First-principles data

Calculations on LiInHf2O6 (space group Pmm2, no. 25) (under an applied pressure of 6 GPa) with DFT (PBEsol) yield a length of lattice vector a of 3.508 Å, a unit cell dimension b of 7.910 Å, a lattice parameter c of 4.740 Å, a crystallographic density Dx of 7.256 g/cc, a mean NN distance of 1.987 Å and a min. O–1NN distance of 1.921 Å.
With PBE+D3(BJ), we obtain for SnSSe (space group C2/m, no. 12) ([010] axis strained uniaxially by -1.5%) a length of lattice vector a of 13.56 Å, a unit cell dimension b of 3.703 Å, a lattice parameter c of 6.512 Å, a crystallographic density Dx of 5.315 g/cc, a mean NN distance of 2.628 Å and a min. Se–1NN distance of 2.704 Å.
With DFT (PBE), we obtain for 24R-SiC (space group R3m) a length of lattice vector a of 3.095 Å, a lattice parameter c of 60.73 Å, a crystallographic density Dx of 3.171 g/cc, a mean NN distance of 1.895 Å and a minimum Si–neighbor distance d_min of 1.894 Å. In the lab, it shows a = 3.079, c = 52.89 Å (21R). In the lab, SiC (phase not stated) shows a density of 3211 kg/m³.
Calculations on Na6Cr7O14 (space group R-3, no. 148) with PBE+U yield a length of lattice vector a of 7.993 Å and a lattice parameter c of 16.23 Å.
With DFT (PBE), we obtain for Ti3C2Ge (space group P6_3/mmc, no. 194) (under biaxial strain of -1.2% in the (0001) plane) a length of lattice vector a of 3.060 Å, a lattice parameter c of 18.02 Å, a crystallographic density Dx of 5.461 g/cc, a mean NN distance of 2.211 Å, a min. C–1NN distance of 2.080 Å and a longest C–X distance (X = first-shell neighbor) of 2.186 Å. When unstrained Ti3C2Ge (P63/mmc) is measured, a = 3.087 Å (powder, X-ray diffraction) and the density is 5.55 g/cm³.
Calculations on GaAlO3 (space group R3c) (-2% biaxial strain in the (0001) plane) with DFT (PBE) yield a length of lattice vector a of 4.841 Å, a lattice parameter c of 13.51 Å, a crystallographic density Dx of 5.259 g/cc, a mean NN distance of 1.881 Å, a min. O–1NN distance of 1.872 Å and a longest O–X distance (X = first-shell neighbor) of 2.097 Å.
Calculations on YSc2InN4 (space group I4/mmm) (-1.5% uniaxial strain along [110]) with DFT (PBE) yield a length of lattice vector a of 4.660 Å, a lattice parameter c of 9.355 Å, a crystallographic density Dx of 5.718 g/cc, a mean NN distance of 2.330 Å, a min. In–1NN distance of 2.330 Å and a longest In–X distance (X = first-shell neighbor) of 2.345 Å.
With DFT (PBEsol), we obtain for TiPdPt2Si3Ge (space group Pm) a length of lattice vector a of 5.580 Å, a unit cell dimension b of 3.557 Å, a lattice parameter c of 6.188 Å, a crystallographic density Dx of 9.483 g/cc, a mean NN distance of 2.454 Å and a β (conventional cell) of 90.54 °.
With DFT (PBEsol), we obtain for Na2TiO3 (space group C2/c, no. 15) ([001] axis strained uniaxially by +1%) a length of lattice vector a of 5.298 Å, a unit cell dimension b of 9.177 Å, a lattice parameter c of 11.01 Å, a crystallographic density Dx of 3.574 g/cc, a mean NN distance of 2.072 Å and a min. Ti–1NN distance of 1.972 Å. When unstrained Na2TiO3 (phase not stated) is measured, the density is 3.19 g/cm³.
With PBE+U, we obtain for CsNiW2O8 (space group P-3m1, no. 164) a length of lattice vector a of 5.877 Å and a lattice parameter c of 8.196 Å.
With DFT (PBE), we obtain for BaPbTiSnO6 (space group P42/mmc) (-1.6% uniaxial strain along [001]) a length of lattice vector a of 5.785 Å, a lattice parameter c of 8.018 Å, a crystallographic density Dx of 7.513 g/cc, a mean NN distance of 2.162 Å, a min. Ti–1NN distance of 1.951 Å and a longest Ti–X distance (X = first-shell neighbor) of 1.996 Å.
With DFT (PBEsol), we obtain for HfTaN2 (space group Amm2, no. 38) ([001] axis strained uniaxially by +1%) a length of lattice vector a of 5.468 Å, a unit cell dimension b of 9.061 Å, a lattice parameter c of 5.299 Å, a crystallographic density Dx of 14.70 g/cc, a mean NN distance of 2.201 Å and a min. Hf–1NN distance of 2.219 Å.